Calculated properties

Within MACE-MPA-0 (machine-learned potential), Na$_{6}$B$_{2}$AsP$_{3}$ in R3 (remark: without LO-TO splitting) is found to have a highest-frequency Γ mode without LO–TO splitting of 1099 1/cm.
Within PET-OMat-S (machine-learned potential), PdCoO$_{2}$ delafossite (remark: without LO-TO splitting) is found to have a highest-frequency Γ mode without LO–TO splitting of 681 1/cm. Experimentally, it has a highest zone-centre phonon of 730 cm⁻¹ (delafossite, single crystal).
Within PBEsol, YSeO in Cmce (remark: without LO-TO splitting) is found to have a highest-frequency Γ mode without LO–TO splitting of 534 1/cm.
Within GFN1-xTB (tight binding), TlGa$_{2}$Al$_{3}$As$_{6}$ in P3m1 (remark: without LO-TO splitting) is found to have a highest-frequency Γ mode without LO–TO splitting of 348 1/cm.
gallium orthovanadate in Cmcm was studied in PET-MAD-S 1.6 (machine-learned potential) (remark: without LO-TO splitting), where its highest-frequency Γ mode without LO–TO splitting equals 957 1/cm.
wurtzite-kesterite CZSiS (+1.2% (100) biaxial strain) was studied in PBEsol (remark: without LO-TO splitting), where its highest-frequency Γ mode without LO–TO splitting equals 496 1/cm.
CaScAu2Ga2 in P-3m1 (at 2 GPa) was studied in PET-OMAD-S (machine-learned potential) (remark: without LO-TO splitting), where its highest-frequency Γ mode without LO–TO splitting equals 226 1/cm.
Within r2SCAN, CaLaPd$_{2}$As$_{2}$ in P$\bar{3}$m1 (under uniaxial strain of +1.2% in the [11$\bar{2}$0] direction) (remark: without LO-TO splitting) is found to have a highest-frequency Γ mode without LO–TO splitting of 219 1/cm.